Computed values

## CaPdZn2 (Cmcm)
r2SCAN meta-GGA results
Ca 3d projected DOS at the Fermi level (states/eV per Ca atom): 0.52
Pd 4d projected DOS at the Fermi level (states/eV per Pd atom): 0.14
Zn 3d projected DOS at the Fermi level (states/eV per Zn atom): 0.006

## Ba2GaNbO6 (barium gallium niobium oxide) (R-3m, no. 166)
r2SCAN meta-GGA results
ΔE(VB1–VB2): 0.07 eV

## Mg6CuGa intermetallic (I4/mmm, no. 139)
r2SCAN meta-GGA results
Ga quadrupolar coupling constant C_Q (absolute value): 1.74 MHz
frequency of the uppermost Ga NQR line: 0.870 MHz

## NaTaS3 (sodium tantalum sulfide) (C2/c, no. 15)
r2SCAN meta-GGA results
mean atomic volume: 22.8 Å³ per atom

## Cs4Tl3AgBr8 (cesium thallium silver bromide) (R-3m, no. 166)
r²SCAN+rVV10 results
mean energy of the filled silver 4d states measured from the valence band edge: -1.63 eV
4p-projected electron count per Br site in the occupied bands: 5.6
mean energy of the filled bromine 4p states measured from the valence band edge: -1.41 eV

## Am2B3Na3O9 (Amm2, no. 38)
r2SCAN meta-GGA results
E_hull: 14 meV per atom
E_coh per atom: 5.73 eV per atom
crystallographic density D_x: 6.01 g/cm³
formation energy per atom including spin-orbit coupling: -2.687 eV per atom

## BaS3 (barium sulfide) (Aea2, no. 41)
r²SCAN+rVV10 results
zz component of the Ba electric-field-gradient tensor in its principal axis system: -8.52 ×10²¹ V/m²
asymmetry parameter η of the Ba EFG tensor: 0.36
Ba quadrupolar coupling constant C_Q (absolute value): 48.6 MHz
frequency of the uppermost Ba NQR line: 24.8 MHz

## CNaNpO5 (Pmn21, no. 31)
r²SCAN+U results
heat of formation: -2.48 eV per atom
observed: formation enthalpy -1886 kJ/mol (298.15 K, solution calorimetry in 1.00 M HCl)

## Y5AuGa4 (P4/mmm)
r2SCAN meta-GGA results
L* (CIELAB colour): 82
a* (CIELAB colour): 0.00
b*: 0.00
C* (CIELAB color): 0.00

## Sr4Zn3F14 (strontium zinc fluoride) (P-62m, no. 189)
HSE06 hybrid DFT results
calculated smallest direct band-gap energy E_g,dir: 7.46 eV
calculated band gap in the presence of spin-orbit coupling: 7.40 eV

## EuPd2P2 (europium palladium phosphide) (I4/mmm, no. 139)
r2SCAN meta-GGA results
remark: metallic, and in good metals electrons carry most of the heat
electronic thermal conductivity at 300 K from the Wiedemann–Franz law (PBEsol): 35 W/(m·K)
Pugh's ductility index (B/G): 2.24
longitudinal sound velocity v_L: 4.83 km/s
transverse elastic wave velocity v_t: 2.56 km/s
average sound velocity: 2.86 km/s
T_Debye: 330 K
minimum lattice thermal conductivity κ_min: 0.83 W/(m·K)

## La3RhSn intermetallic (Pnma, no. 62), 119Sn Mössbauer spectrum
r2SCAN meta-GGA results
isomer shift (IS) at the Sn site relative to CaSnO3 or SnO2: 1.87 mm/s
tin quadrupole splitting Δ: 0.23 mm/s
zz component of the Sn electric-field-gradient tensor in its principal axis system: -2.44 ×10²¹ V/m²
asymmetry parameter η of the Sn EFG tensor: 0.92